{"compound": "BaUI6", "space_group": "No. 9", "method": "r2SCAN+rVV10", "V/N [Å³/atom]": 47}
{"compound": "TiNi15Sb4", "space_group": "No. 123", "method": "r2SCAN meta-GGA", "V/N [Å³/atom]": 12}
{"compound": "Ba2AuSi3", "space_group": "No. 69", "method": "r2SCAN meta-GGA", "V/N [Å³/atom]": 26}
{"compound": "Pa2NpO7", "space_group": "No. 166", "method": "r2SCAN meta-GGA", "V/N [Å³/atom]": 14}
{"compound": "MgNi9In2", "space_group": "No. 166", "method": "r2SCAN meta-GGA", "V/N [Å³/atom]": 13}
{"compound": "Ni12In3Sb", "space_group": "No. 123", "method": "r2SCAN meta-GGA", "V/N [Å³/atom]": 13}
{"compound": "C10H12N2O6S2", "space_group": "No. 14", "method": "r2SCAN+rVV10", "V/N [Å³/atom]": 9}
{"compound": "Ba4PuN5", "space_group": "No. 79", "method": "r2SCAN meta-GGA", "V/N [Å³/atom]": 20}
{"compound": "MgSb6S8I4", "space_group": "No. 2", "method": "r2SCAN+rVV10", "V/N [Å³/atom]": 28}
{"compound": "YTiCo11", "space_group": "No. 44", "method": "r2SCAN meta-GGA", "V/N [Å³/atom]": 12}
{"compound": "Ti3Ir2Au", "space_group": "No. 123", "method": "r2SCAN meta-GGA", "V/N [Å³/atom]": 16}
{"compound": "WNi3Pd2", "space_group": "Cmmm", "method": "r2SCAN meta-GGA", "V/N [Å³/atom]": 13}
{"compound": "Rb2CuCl2F2", "space_group": "No. 71", "method": "r2SCAN meta-GGA", "V/N [Å³/atom]": 22}
{"compound": "Ba2Zn3Al4Si", "space_group": "No. 115", "method": "r2SCAN meta-GGA", "V/N [Å³/atom]": 22}
{"compound": "Co3Pt", "space_group": "No. 123", "method": "r2SCAN meta-GGA", "V/N [Å³/atom]": 12}
{"compound": "Ba3Ir2Zn7", "space_group": "No. 139", "method": "r2SCAN meta-GGA", "V/N [Å³/atom]": 26}
{"compound": "FrLa(SeO4)2", "space_group": "No. 147", "method": "r2SCAN meta-GGA", "V/N [Å³/atom]": 21}
{"compound": "Li2Cd5O5", "space_group": "C2/m", "method": "r2SCAN meta-GGA", "V/N [Å³/atom]": 13}
{"compound": "potassium cyanide (KCN)", "space_group": "No. 160", "method": "r2SCAN meta-GGA", "V/N [Å³/atom]": 19}
{"compound": "TlBi3O4Cl2", "space_group": "Amm2", "method": "r2SCAN+rVV10", "V/N [Å³/atom]": 20}
{"compound": "CsLuFeSe3", "space_group": "No. 11", "method": "r2SCAN+rVV10", "V/N [Å³/atom]": 30}
{"compound": "iron trialuminide (FeAl3)", "space_group": "No. 63", "method": "r2SCAN meta-GGA", "V/N [Å³/atom]": 14}
{"compound": "UAt4", "space_group": "No. 12", "method": "r2SCAN+rVV10", "V/N [Å³/atom]": 47}
{"compound": "Sc2CoNi3", "space_group": "No. 194", "method": "r2SCAN meta-GGA", "V/N [Å³/atom]": 14}
{"compound": "Sc6Rh7Al16", "space_group": "No. 225", "method": "r2SCAN meta-GGA", "V/N [Å³/atom]": 16}
{"compound": "Rb5PdAuO2", "space_group": "P4/mmm", "method": "r2SCAN+rVV10", "V/N [Å³/atom]": 32}
{"compound": "Ba3In8Al3", "space_group": "C2/m", "method": "r2SCAN meta-GGA", "V/N [Å³/atom]": 28}
{"compound": "LaTiNbO6", "space_group": "No. 5", "method": "r2SCAN meta-GGA", "V/N [Å³/atom]": 13}
{"compound": "Ir3PtCu2B3", "space_group": "No. 38", "method": "r2SCAN meta-GGA", "V/N [Å³/atom]": 11}
{"compound": "Y2PdAu3Al4", "space_group": "No. 115", "method": "r2SCAN meta-GGA", "V/N [Å³/atom]": 19}
{"compound": "Ac3V2N6", "space_group": "No. 139", "method": "r2SCAN meta-GGA", "V/N [Å³/atom]": 15}
{"compound": "Mo3N2Cl11", "space_group": "No. 29", "lab value": "volume = 26.15 Å³/atom (diffraction)", "method": "r2SCAN+U+rVV10", "V/N [Å³/atom]": 26}